Calculated properties

Q: What does MACE-MPA-0 (machine-learned potential) give for Ca2NiCu3Ga4 (P-4m2)?
A: The second-order elastic constant C44 is 14.63 GPa, the Voigt-Reuss-Hill Poisson ratio ν_VRH is 0.371, the polycrystalline longitudinal elastic wave velocity v_l is 3.919 km s⁻¹, the transverse elastic wave velocity in the polycrystal is 1.774 km s⁻¹ and the θ_D from elastic constants is 228.1 K.

Q: What does PET-OMat-S (machine-learned potential) give for Zn4Be3S6Se (R3m, #160)?
A: The second-order elastic constant C44 is 35.47 GPa, the Voigt-Reuss-Hill Poisson ratio ν_VRH is 0.271, the polycrystalline longitudinal elastic wave velocity v_l is 5.924 km s⁻¹, the transverse elastic wave velocity in the polycrystal is 3.320 km s⁻¹ and the θ_D from elastic constants is 418.7 K.

Q: What does PET-OMat-S (machine-learned potential) give for Ti8Mn3Ag (P4/mmm, #123)?
A: The second-order elastic constant C44 is 22.64 GPa, the Voigt-Reuss-Hill Poisson ratio ν_VRH is 0.369, the polycrystalline longitudinal elastic wave velocity v_l is 5.437 km s⁻¹, the transverse elastic wave velocity in the polycrystal is 2.479 km s⁻¹ and the θ_D from elastic constants is 335.1 K.

Task: estimate the PET-OMat-S (machine-learned potential) result for Co2Pt7 (P-31m, #162).
Answer: second-order elastic constant C44 64.71 GPa, Voigt-Reuss-Hill Poisson ratio ν_VRH 0.344, polycrystalline longitudinal elastic wave velocity v_l 4.154 km s⁻¹, transverse elastic wave velocity in the polycrystal 2.024 km s⁻¹ and θ_D from elastic constants 275.9 K

Task: estimate the PET-MAD-S 1.6 (machine-learned potential) result for CdSnSTe (P4/mmm, #123).
Answer: second-order elastic constant C44 20.97 GPa, Voigt-Reuss-Hill Poisson ratio ν_VRH 0.283, polycrystalline longitudinal elastic wave velocity v_l 3.820 km s⁻¹, transverse elastic wave velocity in the polycrystal 2.100 km s⁻¹ and θ_D from elastic constants 233.5 K

Task: estimate the PET-OMat-S (machine-learned potential) result for BaAgAl2 (R-3m, #166).
Answer: second-order elastic constant C44 17.24 GPa, Voigt-Reuss-Hill Poisson ratio ν_VRH 0.270, polycrystalline longitudinal elastic wave velocity v_l 3.873 km s⁻¹, transverse elastic wave velocity in the polycrystal 2.174 km s⁻¹ and θ_D from elastic constants 239.2 K

Task: estimate the SevenNet-0 (machine-learned potential) result for Y2AuAg3 (P4mm, #99).
Answer: second-order elastic constant C44 20.81 GPa, Voigt-Reuss-Hill Poisson ratio ν_VRH 0.377, polycrystalline longitudinal elastic wave velocity v_l 3.387 km s⁻¹, transverse elastic wave velocity in the polycrystal 1.504 km s⁻¹ and θ_D from elastic constants 181.0 K

Q: What does hybrid DFT (HSE06) give for Sc3Al (Pm-3m, #221) (constrained to the Sc3Sn lattice)?
A: The second-order elastic constant C44 is 46.82 GPa, the Voigt-Reuss-Hill Poisson ratio ν_VRH is 0.222, the polycrystalline longitudinal elastic wave velocity v_l is 6.050 km s⁻¹, the transverse elastic wave velocity in the polycrystal is 3.616 km s⁻¹ and the θ_D from elastic constants is 418.3 K.

Task: estimate the MACE-MPA-0 (machine-learned potential) result for Ti3Mo2Cu (P-3m1, #164).
Answer: second-order elastic constant C44 49.88 GPa, Voigt-Reuss-Hill Poisson ratio ν_VRH 0.351, polycrystalline longitudinal elastic wave velocity v_l 5.343 km s⁻¹, transverse elastic wave velocity in the polycrystal 2.560 km s⁻¹ and θ_D from elastic constants 345.2 K

Q: What does MEAM (force field) give for Fe3Ni5 (R-3m, #166)?
A: The second-order elastic constant C44 is 57.35 GPa, the Voigt-Reuss-Hill Poisson ratio ν_VRH is 0.325, the polycrystalline longitudinal elastic wave velocity v_l is 5.742 km s⁻¹, the transverse elastic wave velocity in the polycrystal is 2.927 km s⁻¹ and the θ_D from elastic constants is 434.7 K.

Q: What does PET-MAD-S 1.6 (machine-learned potential) give for V10Si6C (P-31m, #162)?
A: The second-order elastic constant C44 is 136.9 GPa, the Voigt-Reuss-Hill Poisson ratio ν_VRH is 0.202, the polycrystalline longitudinal elastic wave velocity v_l is 8.291 km s⁻¹, the transverse elastic wave velocity in the polycrystal is 5.069 km s⁻¹ and the θ_D from elastic constants is 721.7 K.

Task: estimate the MACE-MPA-0+D3(BJ) (machine-learned potential) result for NaLi2Rh3Te6 (R-3, #148).
Answer: second-order elastic constant C44 33.17 GPa, Voigt-Reuss-Hill Poisson ratio ν_VRH 0.321, polycrystalline longitudinal elastic wave velocity v_l 3.747 km s⁻¹, transverse elastic wave velocity in the polycrystal 1.925 km s⁻¹ and θ_D from elastic constants 229.5 K

Task: estimate the SevenNet-0 (machine-learned potential) result for Co4Ru5 (I4/mmm, #139).
Answer: second-order elastic constant C44 31.42 GPa, Voigt-Reuss-Hill Poisson ratio ν_VRH 0.455, polycrystalline longitudinal elastic wave velocity v_l 4.831 km s⁻¹, transverse elastic wave velocity in the polycrystal 1.387 km s⁻¹ and θ_D from elastic constants 202.4 K

Q: What does PET-OMat-S (machine-learned potential) give for Sr3NiSb2O9 (P-3m1, #164)?
A: The second-order elastic constant C44 is 68.49 GPa, the Voigt-Reuss-Hill Poisson ratio ν_VRH is 0.264, the polycrystalline longitudinal elastic wave velocity v_l is 6.231 km s⁻¹, the transverse elastic wave velocity in the polycrystal is 3.528 km s⁻¹ and the θ_D from elastic constants is 494.5 K.

Q: What does PET-OMat-S (machine-learned potential) give for Sc2ZrAs3 (I4/mmm, #139)?
A: The second-order elastic constant C44 is 37.27 GPa, the Voigt-Reuss-Hill Poisson ratio ν_VRH is 0.261, the polycrystalline longitudinal elastic wave velocity v_l is 5.565 km s⁻¹, the transverse elastic wave velocity in the polycrystal is 3.163 km s⁻¹ and the θ_D from elastic constants is 382.3 K.

Task: estimate the MACE-MPA-0 (machine-learned potential) result for HfZr7C4O (R3m, #160).
Answer: second-order elastic constant C44 67.55 GPa, Voigt-Reuss-Hill Poisson ratio ν_VRH 0.275, polycrystalline longitudinal elastic wave velocity v_l 6.003 km s⁻¹, transverse elastic wave velocity in the polycrystal 3.343 km s⁻¹ and θ_D from elastic constants 442.6 K

Q: What does PET-OMAD-S (machine-learned potential) give for Ga3Al3As2Sb4 (P3m1, #156)?
A: The second-order elastic constant C44 is 24.99 GPa, the Voigt-Reuss-Hill Poisson ratio ν_VRH is 0.271, the theoretical Vickers hardness (H_v, empirical model) is 4.369 GPa, the polycrystalline longitudinal elastic wave velocity v_l is 4.392 km s⁻¹, the transverse elastic wave velocity in the polycrystal is 2.462 km s⁻¹ and the θ_D from elastic constants is 272.4 K.

Task: estimate the PET-OMAD-S (machine-learned potential) result for ordered Sr0.25Ca0.75Cu (P3m1, #156).
Answer: second-order elastic constant C44 8.51 GPa, Voigt-Reuss-Hill Poisson ratio ν_VRH 0.300, polycrystalline longitudinal elastic wave velocity v_l 3.589 km s⁻¹, transverse elastic wave velocity in the polycrystal 1.920 km s⁻¹ and θ_D from elastic constants 213.5 K

Q: What does PET-OMat-S (machine-learned potential) give for NbWRh6 (P-3m1)?
A: The second-order elastic constant C44 is 100.3 GPa, the Voigt-Reuss-Hill Poisson ratio ν_VRH is 0.293, the polycrystalline longitudinal elastic wave velocity v_l is 5.747 km s⁻¹, the transverse elastic wave velocity in the polycrystal is 3.108 km s⁻¹ and the θ_D from elastic constants is 422.7 K.

Q: What does EAM (force field) give for Al5PtPd2 (I4/mmm, #139)?
A: The second-order elastic constant C44 is 56.67 GPa, the Voigt-Reuss-Hill Poisson ratio ν_VRH is 0.342, the polycrystalline longitudinal elastic wave velocity v_l is 5.098 km s⁻¹, the transverse elastic wave velocity in the polycrystal is 2.500 km s⁻¹ and the θ_D from elastic constants is 336.0 K.

Q: What does MACE-MPA-0 (machine-learned potential) give for ordered Cd0.8Hg0.2Se (I-4, #82)?
A: The second-order elastic constant C44 is 19.17 GPa, the Voigt-Reuss-Hill Poisson ratio ν_VRH is 0.351, the polycrystalline longitudinal elastic wave velocity v_l is 3.121 km s⁻¹, the transverse elastic wave velocity in the polycrystal is 1.494 km s⁻¹ and the θ_D from elastic constants is 160.1 K.

In the lab, ZnTe (F-43m) shows a Poisson's ratio of 0.3 (isotropic average of measured elastic constants), a longitudinal speed of sound of 3.8 km/s (298 K) and a Debye temperature of 222 K.
Q: What does vdW-DF2 give for ZnTe (P6_422, #181)?
A: The second-order elastic constant C44 is 17.12 GPa, the Voigt-Reuss-Hill Poisson ratio ν_VRH is 0.263, the polycrystalline longitudinal elastic wave velocity v_l is 3.337 km s⁻¹, the transverse elastic wave velocity in the polycrystal is 1.892 km s⁻¹ and the θ_D from elastic constants is 202.1 K.

Q: What does MACE-MPA-0+D3(BJ) (machine-learned potential) give for ZnSc2GeN4 (I-42m)?
A: The second-order elastic constant C44 is 51.96 GPa, the Voigt-Reuss-Hill Poisson ratio ν_VRH is 0.349, the polycrystalline longitudinal elastic wave velocity v_l is 6.114 km s⁻¹, the transverse elastic wave velocity in the polycrystal is 2.942 km s⁻¹ and the θ_D from elastic constants is 421.5 K.

Task: estimate the EAM (force field) result for TaPd (P4/nmm, #129) (remark: doubtful: it relaxed to a cell whose proportions differ from the given one's by over 8%).
Answer: second-order elastic constant C44 83.32 GPa and Voigt-Reuss-Hill Poisson ratio ν_VRH 0.376